First-principles data

- ordered Ta0.5Nb0.5Sb in Pc: PBEsol mass density 10.39 g/cm^3, average nearest-neighbor distance 2.770 Å, unit-cell edge length a 5.240 Å, unit-cell parameter b 5.240 Å, lattice parameter c 6.567 Å, ∠(a, c) of the conventional cell 113.5 °
- wurtzite gallium mononitride in P6_3mc, (0001) plane strained biaxially by +1%: PBEsol perpendicular strain ε⊥ along the (0001) normal -0.480 %
- Sn2SSe in Pmn21: rVV10 d_max from Se to its first coordination shell 2.827 Å
- ordered Sn0.5Si0.5C in Pmm2: LDA atomic volume 14.4 Å^3/atom
- K2SnCl6 (potassium chlorostannate) in Fm-3m, uniaxial [110] strain of +2.4%: LDA atomic volume 25.0 Å^3/atom [lab value: unstrained K2SnCl6 (Fm-3m): volume 27.64 Å³/atom (diffraction)]
- ordered Sn0.25Si0.75 in P-4m2: PBE (remark: without LO-TO splitting) highest-frequency Γ mode without LO–TO splitting 443 cm-1
- ordered GaP0.6As0.4 in R3m: r2SCAN calculated lowest direct bandgap 1.260 eV [lab value: GaP0.6As0.4 (alloy, F-43m): smallest direct gap 2.16 eV (polycrystal, 1e+17 carriers per cm³, 300 K, electroreflectance)]
- Ge11C in P3m1: SCAN D(E) averaged from about 0.4 eV below to about 0.4 eV above EF 0.074 states/eV per atom
- Sc2O3 (scandium sesquioxide) in R-3: PBEsol E_f -3.58 eV/atom [lab value: Sc2O3 (Ia-3): formation enthalpy -1908.7 kJ/mol (298 K)]
- YAlO3 (yttrium monoaluminate) in R32: r2SCAN calculated lowest direct bandgap 5.027 eV
- BaSrF2Cl2 in Imma, +0.5% uniaxial strain along [010]: PET-MAD-S 1.6 (machine-learned potential) atomic volume 21.8 Å^3/atom
- WMoSe4, sheet, on the lattice of WMoS4: PBE electron affinity χ 3.71 eV